Simulation summary

Mg₄GeSiO₈ (P3m1) (uniaxial strain ∥ [0001]: +1.6%, transverse dimensions constant) was studied in PET-MAD-S 1.6 (machine-learned potential), where its energy relative to the unstrained structure equals 2.852 meV/atom and its uniaxial stress (tension positive) equals 5.291 GPa.
Within LDA, B2 MgLi is found to have a volume per atom of 18.8 Å^3/atom.
Within PET-OMat-S (machine-learned potential), BaPbSr2Hf4O12 (I4/mmm) (+1% biaxial strain in the (001) plane) is found to have an energy relative to the unstrained structure of 3.159 meV/atom and an avg. in-plane stress (+ = tension) of 3.447 GPa.
Al₃As₂Sb (P2/m) was studied in r²SCAN, where its crystal density equals 4.872 g cm⁻³, its average nearest-neighbor distance ⟨d_NN⟩ equals 2.667 Å, its lattice parameter along the a axis equals 6.616 Å, its unit cell dimension b equals 3.794 Å, its lattice constant c equals 9.575 Å and its interaxial angle β in the conventional cell equals 90.02 deg.
Within RPBE, Cs₂Pt₃S₂Se₂ (Fmm2) is found to have a harmonic mean of the directional hole effective masses of 1.084 m_0.
chalcopyrite AGS was studied in GGA-PBE, where its calculated lowest direct bandgap equals 0.836 eV. When it is measured, the band gap is 2.7 eV (chalcopyrite, 298 K).
Ga₂AlAs₃ (I4̄m2) was studied in PET-OMAD-S+D3(BJ) (machine-learned potential), where its G_Hill equals 37.02 GPa, its Hill Young's modulus E_H equals 94.43 GPa, its Poisson's ratio ν_H in the Hill approximation equals 0.276, its H_V (empirical estimate) equals 5.590 GPa, its longitudinal wave velocity of the polycrystalline aggregate equals 4.938 km s⁻¹ and its transverse wave speed c_T in a polycrystalline solid equals 2.749 km s⁻¹.
Within GGA-PBEsol, Au₃In (P6̄m2) is found to have a crystal density of 16.09 g cm⁻³, an average nearest-neighbor distance ⟨d_NN⟩ of 2.878 Å, a lattice parameter along the a axis of 3.024 Å, a lattice constant c of 9.195 Å and a shortest Au–X distance (X any atom) of 2.869 Å.
Ba₂SrSn₃O₉ (P2/m) (cell parameters taken from Ba₂SrTi₃O₉) was studied in GGA-PBEsol, where its average nearest-neighbor distance ⟨d_NN⟩ equals 2.134 Å and its average distance from the Sn site to its 6 nearest neighbors equals 1.978 Å.
tetragonal perovskite barium titanium oxide (+1% (110) biaxial strain) was studied in rigid-ion Morse (force field) (remark: without LO-TO splitting), where its maximum zone-center phonon frequency (no LO-TO splitting) equals 641 cm⁻¹. As measured, unstrained BaTiO3 (tetragonal perovskite, P4mm) has a highest zone-centre phonon of 520 cm⁻¹ (powder, 300 K, Raman spectroscopy).
Within GGA-PBEsol, Hg2SSe (Pmc21) (remark: without LO-TO splitting) is found to have a maximum zone-center phonon frequency (no LO-TO splitting) of 259 cm⁻¹.
V₃InO₆ (R3) was studied in MACE-MPA-0 (machine-learned potential) (remark: doubtful), where its lowest zone-center optical phonon frequency (negative if imaginary) equals 39.37 cm⁻¹.